EuMg2La (Fm-3m) was studied in SOGGA, where its density of states within about 0.2 eV of the Fermi energy equals 1.627 states/eV per atom, its mean magnitude of the group velocity on the Fermi surface equals 2.010 10⁵ m/s, its electron spin polarization in an energy window around E<sub>F</sub> equals 37.55 % and its highest spin moment of any atom equals 6.595 Bohr magnetons.
Within r²SCAN+D3(BJ), monoclinic HgTcF<sub>6</sub> (C2/m) (under +1.12% shear between [001] and [010]) is found to have a mean distance to the closest neighbouring atom of 1.963 angstrom, a minimum first-shell coordination distance d<sub>min</sub> of F of 1.855 angstrom and a longest F bond length in the first coordination shell of 1.948 angstrom.
Within WC, monoclinic Pb<sub>2</sub>HgS<sub>2</sub>Cl<sub>2</sub> (C2/m) is found to have a calculated minimum vertical band gap of 2.239 eV.
Within HSE, rhombohedral Cd<sub>7</sub>SSe<sub>5</sub>Te (R3m) is found to have a calculated band-gap energy of 0.00 eV.
TiAlO3 (Pnma) (+4.5% biaxial strain in the (001) plane, other dimensions held) was studied in GGA-PBEsol, where its magnetization M equals 0.20 Bohr magnetons per atom.
tetragonal SbSO (I4/mmm) (in the BiSO lattice) was studied in r²SCAN, where its mean distance to the closest neighbouring atom equals 2.228 angstrom and its average of the 4 shortest interatomic distances from the Sb site equals 2.309 angstrom.
GeBiTe3 (R-3) was studied in MACE-MPA-0+D3(BJ) (machine-learned potential), where its average volume per atom equals 32.2 Å³/atom.
hexagonal PuIr<sub>3</sub>B<sub>2</sub> (P6/mmm) (+2.4% (0001) biaxial strain) was studied in GGA-PBEsol, where its average volume per atom equals 13.6 Å³/atom.
Within GGA-PBEsol, monoclinic Mg<sub>2</sub>ZnGeO<sub>4</sub> (C2/m) is found to have an average volume per atom of 10.4 Å³/atom.
Within PBEsol+DMFT, monoclinic Ba<sub>2</sub>Mn<sub>2</sub>Rh<sub>2</sub>As<sub>3</sub>P (C2) is found to have a calculated band-gap energy of 0.00 eV.
Te (R-3) (at 2 GPa) was studied in GGA-PBEsol, where its average volume per atom equals 30.8 Å³/atom. When Te (P3121) at ambient pressure is measured, the volume is 33.94 Å³/atom (diffraction).
Within r²SCAN+rVV10, orthorhombic nickel selenite (Pnma) (-4.5% biaxial strain parallel to (001), zero out-of-plane strain) (remark: not the ground state; doubtful) is found to have an effective mass of electrons of 2.19 m_0.
Within GGA-PBEsol, tetragonal V<sub>7</sub>Cu (I4/mmm) is found to have an average volume per atom of 12.8 Å³/atom.
Within r²SCAN+rVV10+SOC, RuCoAg2Al6 (P3m1) is found to have a density of states within about 0.2 eV of the Fermi energy of 0.336 states/eV per atom.
cubic CoTiF<sub>6</sub> (Fm-3m) (in the MnTiF<sub>6</sub> lattice) was studied in MACE-MPA-0 (machine-learned potential), where its B<sub>0</sub> equals 56 GPa.
Within MACE-MPA-0+D3(BJ) (machine-learned potential), CSe2 (P42/mnm) (+0.75% shear strain between [110] and [001]) is found to have a strain energy of 0.015 meV per atom and a shearing stress of 0.021 GPa.
rhombohedral Sc<sub>6</sub>WO<sub>12</sub> (R-3) (+2.4% (0001) biaxial strain) was studied in DSH, where its calculated band-gap energy equals 5.44 eV.
trigonal InBSb<sub>2</sub> (P3m1) was studied in SOGGA11, where its average volume per atom equals 24.2 Å³/atom.
Within rVV10, monoclinic C<sub>6</sub>H<sub>9</sub>N<sub>3</sub>S<sub>2</sub> (P2<sub>1</sub>) (+3% biaxial strain parallel to (001), zero out-of-plane strain) is found to have an effective mass of electrons of 1.94 m_0.
tetragonal Sr<sub>2</sub>Zn<sub>4</sub>GeSi<sub>3</sub> (P-4m2) (+1% (001) biaxial strain) was studied in r²SCAN, where its strain along the (001) plane normal equals -0.547 %.
triclinic SrCaMg<sub>4</sub>Cu<sub>4</sub> (P-1) was studied in HSE12s, where its average volume per atom equals 23.0 Å³/atom.
MnIr3O8 (R-3m) was studied in r²SCAN+rVV10 (remark: doubtful: it includes the strain energy of another functional's geometry), where its formation energy per atom equals -0.97 eV atom⁻¹.
orthorhombic CsScTe<sub>2</sub> (Ama2) (in the CsAlTe<sub>2</sub> lattice) was studied in HSE, where its calculated band-gap energy equals 2.11 eV.
tetragonal titanium disulfide (P4<sub>2</sub>/nmc) was studied in MACE-MPA-0+D3(BJ) (machine-learned potential), where its B<sub>0</sub> equals 34 GPa. In experiments on TiS2 (P-3m1), the bulk modulus is 45.9 GPa (by x-ray diffraction under pressure).
Within r²SCAN, tetragonal Ti<sub>2</sub>Ni<sub>4</sub>InGa (P4/mmm) is found to have an average volume per atom of 13.4 Å³/atom.
Within GGA-PBEsol, W<sub>2</sub>MnMgO<sub>8</sub> (P2, No. 3) (spins 120° spiral) is found to have a magnetization M of 0.00 Bohr magnetons per atom.
triclinic C<sub>10</sub>Br<sub>22</sub> (P-1) was studied in rVV10, where its Poisson's ratio (Voigt–Reuss–Hill average) equals 0.320.
Within GGA-PBEsol, tetragonal Zn<sub>3</sub>SeTe<sub>2</sub> (I-4m2) is found to have a hole conductivity effective mass (directional harmonic mean) of 0.189 m_0, a Hill-averaged shear modulus G<sub>H</sub> of 25.15 GPa, an E<sub>Hill</sub> of 65.41 GPa, a C<sub>11</sub> of 95.13 GPa and a C<sub>12</sub> of 26.18 GPa.
Within HSE, vacancy-ordered double perovskite Cs2TeBr6 (Fm-3m) is found to have a crystal density of 4.107 g/cc, a mean distance to the closest neighbouring atom of 2.985 angstrom, a cell parameter a of 11.22 angstrom and a mean first-shell distance at the Br site of 2.704 angstrom. Measurements on Cs2TeBr6 (Fm-3m) find a = 10.919 Å (cubic).
Within GGA-PBEsol, tetragonal Ge2 Rh2 U1 (I4/mmm, No. 139) is found to have a cell parameter a of 4.035 angstrom, a cell parameter along the c axis of 10.35 angstrom, a crystal density of 11.61 g/cc, a mean distance to the closest neighbouring atom of 2.569 angstrom, a minimum first-shell coordination distance d<sub>min</sub> of Rh of 2.439 angstrom and a longest Rh bond length in the first coordination shell of 2.439 angstrom. As measured, it has a = 4.155, c = 9.771 Å (ThCr2Si2 type, polycrystal).
tetragonal Fe<sub>3</sub>CoNi<sub>4</sub> (P4/mmm) (in the Fe<sub>3</sub>CoPt<sub>4</sub> lattice) was studied in N12, where its density of states within about 0.2 eV of the Fermi energy equals 1.071 states/eV per atom, its electron spin polarization in an energy window around E<sub>F</sub> equals -68.48 % and its highest spin moment of any atom equals 2.771 Bohr magnetons.
Within GGA-PBEsol, trigonal LaZrNi<sub>2</sub>Ge<sub>2</sub> (P-3m1) is found to have a density of states within about 0.2 eV of the Fermi energy of 0.594 states/eV per atom.